Calculated properties

r²SCAN+rVV10 gives BeP2 (C2/c) a heat of formation of -0.40 eV per atom.
RPBE predicts that the (010) surface of orthorhombic Al15Ga2Nb5 (Cmmm, #65) (slab: large) has a hydrogen adsorption energy calculated with the RPBE functional of -0.11 eV, a nitrogen adsorption energy calculated with the RPBE functional of -1.18 eV and a RPBE adsorption energy difference E_ads(H) − E_ads(N) of 1.07 eV.
r²SCAN+U gives triclinic Ti7Mg3LiPO16 (P1, #1) a compression modulus of 147 GPa.
r²SCAN predicts that K2Sc6Se6S3 (P2/m) has a density ρ of 3.90 g/cc, an energy relative to competing phases of 32 meV/atom, a cohesive energy of 4.91 eV per atom and a density of states at the Fermi level of 0.21 per eV per atom.
r²SCAN predicts that the (101) surface of tetragonal ThCo2La2CaO8 (P4/mmm, #123) has a specific surface energy of 1.01 J/m².
r²SCAN gives the (001) surface of monoclinic Al3CoO6 (Pc, #7) (treated as non-magnetic) a specific surface energy of 1.92 J/m².
As measured, AlHf3C2 (P63/mmc) has a density of 10.65 g/cm³ (theoretical density from lattice parameters). r²SCAN gives rhombohedral AlHf3C2 (R-3m, #166) a density ρ of 10.65 g/cc, an energy relative to competing phases of 13 meV/atom, a cohesive energy of 7.20 eV per atom and a density of states at the Fermi level of 0.21 per eV per atom.
the study of a defect (r²SCAN, along one configuration coordinate) gives P on S's site in defect chalcopyrite CdGa2S4 (I-4) a room-temperature spectral width of the acceptor emission of 0.42 eV and a defect electron-phonon coupling strength (Huang-Rhys S) of 28.6.
r²SCAN predicts that LiLa4AlO8 (Cmmm) has a net magnetic moment μ of 0.00 Bohr magnetons per atom.
r²SCAN predicts that rhombohedral CuTi32C28 (R32, #155) has a heat of formation of -0.93 eV per atom.
As measured, Hf3N4 (I-43d) has a band gap of 1.8 eV (at an unstated temperature, by x-ray absorption and emission). As measured, Hf3N4 (cubic (c-Hf3N4), I-43d) has a band gap of 1.8 eV. HSE gives rhombohedral Hf3N4 (R-3m, #166) a calculated direct gap E_g^dir of 2.69 eV and a calculated E_g^SOC of 2.36 eV.
r²SCAN gives LiCuAl (P-3m1) a heat of formation of -0.23 eV per atom.
r²SCAN+rVV10 predicts that tetragonal PbSrS2 (P4/mmm, #123) has a net magnetic moment μ of 0.00 Bohr magnetons per atom.
r²SCAN gives tetragonal Mg2SeS (I-42d, #122) a calculated band-gap energy of 3.64 eV.
r²SCAN+rVV10 gives the (001) surface of KIr2B2 (I4/mmm) a specific surface energy of 0.59 J/m².
r²SCAN predicts that monoclinic RuDyGeSi (P2_1/m, #11) (remark: 4f moments left out) has a net magnetic moment μ of 0.00 Bohr magnetons per atom.
r²SCAN predicts that orthorhombic BeMgB8 (Pmn2_1, #31) has a net magnetic moment μ of 0.00 Bohr magnetons per atom.
r²SCAN+U gives Mg4MnGe3O12 (R-3) a compression modulus of 186 GPa.
r²SCAN gives monoclinic Ni2ZrY (P2_1/m, #11) a volume of 18.2 Å^3/atom.
r²SCAN gives tetragonal Al4Sr7O12Te (P4/mmm, #123) a density ρ of 5.04 g/cc, an energy relative to competing phases of 49 meV/atom and a cohesive energy of 5.70 eV per atom.
r²SCAN predicts that orthorhombic HfBeMgO4 (Pnma, #62) has a heat of formation of -3.24 eV per atom.
r²SCAN gives orthorhombic SnInZnN3 (Pnnm, #58) a volume of 14.3 Å^3/atom.
r²SCAN gives trigonal ThSr2As2Se (P-3m1, #164) a volume of 30.0 Å^3/atom.
r²SCAN predicts that tetragonal Ag3SbO4 (P4_122, #91) has a volume of 13.9 Å^3/atom.